With PET-OMat-S (machine-learned potential), we obtain for TaRuNiAl (space group P4mm) an elastic constant C44 of 74.92 GPa, a Poisson's ratio (Hill average) of 0.360, a longitudinal speed of sound in a polycrystal of 5.026 km/s, a transverse speed of sound in a polycrystal of 2.349 km/s and an elastic Debye temperature of 324.9 K.
Calculations on Y2CoSn8 (space group P4/mmm) with SevenNet-0 (machine-learned potential) yield an elastic constant C44 of 5.91 GPa, a Poisson's ratio (Hill average) of 0.431, a longitudinal speed of sound in a polycrystal of 3.212 km/s, a transverse speed of sound in a polycrystal of 1.116 km/s and an elastic Debye temperature of 130.0 K.
Calculations on L12 Pt3Pb (space group Pm-3m) with DFT-r2SCAN yield an elastic constant C44 of 57.35 GPa, a Poisson's ratio (Hill average) of 0.389, a longitudinal speed of sound in a polycrystal of 3.661 km/s, a transverse speed of sound in a polycrystal of 1.561 km/s and an elastic Debye temperature of 203.8 K.
With DFT-PBEsol, we obtain for fcc Ir an elastic constant C44 of 285.6 GPa, a Poisson's ratio (Hill average) of 0.240, a longitudinal speed of sound in a polycrystal of 5.600 km/s, a transverse speed of sound in a polycrystal of 3.276 km/s and an elastic Debye temperature of 448.3 K. Experimentally, Ir (Fm-3m) has a C44 of 256 GPa (single crystal, 300 K), a Poisson's ratio of 0.26, a longitudinal speed of sound of 5.38 km/s (298 K), a transverse speed of sound of 3050 m/s (fcc) and a Debye temperature of 420 K (cubic).
With PET-OMat-S (machine-learned potential), we obtain for RuMn3S8 (space group R-3) an elastic constant C44 of 161.8 GPa.
With PET-OMat-S (machine-learned potential), we obtain for CuNi2AgAl4 (space group P4/mmm) an elastic constant C44 of 81.29 GPa.
With PET-MAD-S 1.6 (machine-learned potential), we obtain for Sc2YN3 (space group I4/mmm) an elastic constant C44 of 144.7 GPa, a Poisson's ratio (Hill average) of 0.168, a longitudinal speed of sound in a polycrystal of 8.572 km/s, a transverse speed of sound in a polycrystal of 5.417 km/s and an elastic Debye temperature of 763.8 K.
With MACE-MPA-0 (machine-learned potential), we obtain for GdYSi4 (space group I-4m2) an elastic constant C44 of 40.37 GPa, a Poisson's ratio (Hill average) of 0.321, a longitudinal speed of sound in a polycrystal of 5.147 km/s, a transverse speed of sound in a polycrystal of 2.641 km/s and an elastic Debye temperature of 329.3 K.
Calculations on Cd4SSe2Te (space group P3m1) with Stillinger-Weber (force field) yield an elastic constant C44 of 26.92 GPa, a Poisson's ratio (Hill average) of 0.265, a longitudinal speed of sound in a polycrystal of 3.975 km/s, a transverse speed of sound in a polycrystal of 2.247 km/s and an elastic Debye temperature of 243.9 K.
Calculations on Co3IrSi4 (space group R3) with MACE-MPA-0 (machine-learned potential) yield an elastic constant C44 of 116.5 GPa, a Poisson's ratio (Hill average) of 0.301, a longitudinal speed of sound in a polycrystal of 6.821 km/s, a transverse speed of sound in a polycrystal of 3.639 km/s and an elastic Debye temperature of 536.7 K.
Calculations on TlAlPAs (space group P3m1) with PET-OMAD-S (machine-learned potential) yield an elastic constant C44 of 22.74 GPa, a Poisson's ratio (Hill average) of 0.311, a longitudinal speed of sound in a polycrystal of 4.132 km/s, a transverse speed of sound in a polycrystal of 2.162 km/s and an elastic Debye temperature of 246.9 K.
Calculations on InAlPSb (space group P3m1) with MACE-MPA-0 (machine-learned potential) yield an elastic constant C44 of 20.87 GPa, a Poisson's ratio (Hill average) of 0.336, a Vickers hardness (empirical estimate) of 3.266 GPa, a longitudinal speed of sound in a polycrystal of 4.443 km/s, a transverse speed of sound in a polycrystal of 2.207 km/s and an elastic Debye temperature of 244.2 K.
With DFT (LDA), we obtain for Hg2SSe (space group P3m1) (remark: doubtful) an elastic constant C44 of 12.93 GPa, a Poisson's ratio (Hill average) of 0.390, a longitudinal speed of sound in a polycrystal of 3.171 km/s, a transverse speed of sound in a polycrystal of 1.347 km/s and an elastic Debye temperature of 152.1 K.
Calculations on HfTa2C3 (space group I4/mmm) with MACE-MPA-0 (machine-learned potential) yield an elastic constant C44 of 206.8 GPa, a Poisson's ratio (Hill average) of 0.225, a longitudinal speed of sound in a polycrystal of 6.872 km/s, a transverse speed of sound in a polycrystal of 4.093 km/s and an elastic Debye temperature of 596.4 K.
Calculations on 4H-Ge (space group P63/mmc) (initialized in the P63/mmc phase) with RPBE (remark: doubtful) yield an elastic constant C44 of 34.41 GPa, a Poisson's ratio (Hill average) of 0.200, a Vickers hardness (empirical estimate) of 6.132 GPa, a longitudinal speed of sound in a polycrystal of 4.692 km/s, a transverse speed of sound in a polycrystal of 2.873 km/s and an elastic Debye temperature of 325.1 K. As measured, Ge (Fd-3m) has a Poisson's ratio of 0.28, a Vickers hardness of 7.5 GPa (single crystal, 300 K) and a transverse speed of sound of 3.18 km/s (298 K, quasi-isotropic). As measured, Ge (cubic, Fd-3m) has a longitudinal speed of sound of 5.295 km/s (0 K). As measured, Ge (diamond structure, Fd-3m) has a Debye temperature of 370 K (approximate value).
Calculations on MgZnGe2O6 (space group R3) with MACE-MPA-0 (machine-learned potential) yield an elastic constant C44 of 48.76 GPa, a Poisson's ratio (Hill average) of 0.302, a longitudinal speed of sound in a polycrystal of 6.898 km/s, a transverse speed of sound in a polycrystal of 3.676 km/s and an elastic Debye temperature of 563.7 K.
Calculations on BiPTe2 (space group P3m1) (in the unit cell of BiAsTe2) with PBE+D3(BJ) (remark: doubtful) yield an elastic constant C44 of 32.66 GPa and a Poisson's ratio (Hill average) of 0.213.
With rigid-ion Morse (force field), we obtain for SiO2 (space group R32) an elastic constant C44 of 44.64 GPa, a Poisson's ratio (Hill average) of 0.338, a longitudinal speed of sound in a polycrystal of 6.837 km/s, a transverse speed of sound in a polycrystal of 3.379 km/s and an elastic Debye temperature of 446.5 K. Experiment gives SiO2 (amorphous) a longitudinal speed of sound of 5.95 km/s (isotropic glass) and a transverse speed of sound of 3.76 km/s. Experiment gives SiO2 (amorphous, vitreous) a Poisson's ratio of 0.17 (298 K). Experiment gives SiO2 (low quartz, P3121) a Debye temperature of 574 K (from elastic constants, from averaged shear and compressional velocities).
With MACE-MPA-0 (machine-learned potential), we obtain for PbCuS2 (space group P4/mmm) an elastic constant C44 of 22.68 GPa, a Poisson's ratio (Hill average) of 0.310, a longitudinal speed of sound in a polycrystal of 3.893 km/s, a transverse speed of sound in a polycrystal of 2.043 km/s and an elastic Debye temperature of 247.0 K.
With MACE-MPA-0 (machine-learned potential), we obtain for NbTaCSi (space group R3m) an elastic constant C44 of 40.49 GPa, a Poisson's ratio (Hill average) of 0.365, a longitudinal speed of sound in a polycrystal of 5.194 km/s, a transverse speed of sound in a polycrystal of 2.397 km/s and an elastic Debye temperature of 331.5 K.
Calculations on IrPdGe (space group P-62m) with SevenNet-l3i5 (machine-learned potential) yield an elastic constant C44 of 36.44 GPa.
With PET-OMat-S (machine-learned potential), we obtain for Co4InAl (space group P-6m2) an elastic constant C44 of 11.45 GPa.
Calculations on NbMoN2 (space group P-3m1) with PET-OMat-S (machine-learned potential) yield an elastic constant C44 of 241.6 GPa, a Poisson's ratio (Hill average) of 0.249, a longitudinal speed of sound in a polycrystal of 8.224 km/s, a transverse speed of sound in a polycrystal of 4.753 km/s and an elastic Debye temperature of 715.9 K.
Calculations on NaCu3OS (space group R3m) with MACE-MPA-0 (machine-learned potential) yield an elastic constant C44 of 5.51 GPa, a Poisson's ratio (Hill average) of 0.448, a longitudinal speed of sound in a polycrystal of 3.659 km/s, a transverse speed of sound in a polycrystal of 1.127 km/s and an elastic Debye temperature of 143.8 K.
With DFT-PBE, we obtain for wurtzite GaSb (space group P63mc) an elastic constant C44 of 23.17 GPa, a Poisson's ratio (Hill average) of 0.242, a Vickers hardness (empirical estimate) of 4.222 GPa, a longitudinal speed of sound in a polycrystal of 3.938 km/s, a transverse speed of sound in a polycrystal of 2.297 km/s and an elastic Debye temperature of 244.1 K. When GaSb (F-43m) is measured, the Poisson's ratio is 0.248 (isotropic average of measured elastic constants), the Knoop hardness is 4.4 GPa, the longitudinal speed of sound is 4.3 km/s, the transverse speed of sound is 2.52 km/s and the Debye temperature is 266 K (referred to 0 K).
Calculations on Au2NiSn3 (space group R-3c) with SevenNet-0 (machine-learned potential) yield an elastic constant C44 of 12.42 GPa.
Calculations on ThPt5 (space group P6/mmm) with PET-OMat-S (machine-learned potential) yield an elastic constant C44 of 75.13 GPa, a Poisson's ratio (Hill average) of 0.328, a longitudinal speed of sound in a polycrystal of 4.061 km/s, a transverse speed of sound in a polycrystal of 2.056 km/s and an elastic Debye temperature of 258.3 K.
Calculations on GaAl2SbAs2 (space group P3m1) with PET-MAD-S 1.6 (machine-learned potential) yield an elastic constant C44 of 32.04 GPa, a Poisson's ratio (Hill average) of 0.255, a Vickers hardness (empirical estimate) of 5.285 GPa, a longitudinal speed of sound in a polycrystal of 4.933 km/s, a transverse speed of sound in a polycrystal of 2.828 km/s and an elastic Debye temperature of 319.9 K.
With r²SCAN+SOC, we obtain for rock salt NbC an elastic constant C44 of 175.8 GPa. In the lab, NbC (Fm-3m) shows a C44 of 150 GPa (rock salt, single crystal).
With MACE-MPA-0 (machine-learned potential), we obtain for HfTa2O6 (space group P-3m1) (remark: doubtful: it relaxed to a cell whose proportions differ from the given one's by over 8%) an elastic constant C44 of 133.5 GPa.
With PET-OMat-S (machine-learned potential), we obtain for Li2VS2 (space group P-4m2) an elastic constant C44 of 13.69 GPa, a Poisson's ratio (Hill average) of 0.309, a longitudinal speed of sound in a polycrystal of 4.869 km/s, a transverse speed of sound in a polycrystal of 2.559 km/s and an elastic Debye temperature of 322.9 K.
Calculations on rock salt TaC with WC yield an elastic constant C44 of 179.6 GPa, a Poisson's ratio (Hill average) of 0.231, a longitudinal speed of sound in a polycrystal of 6.625 km/s, a transverse speed of sound in a polycrystal of 3.919 km/s and an elastic Debye temperature of 581.0 K. Measurements on it find a C44 of 190 GPa (B1, single crystal, neutron data), a Poisson's ratio of 0.24 (face centered cubic) and a Debye temperature of 489 K (calorimetric, computed per mole of metal atoms only, low-temperature specific heat).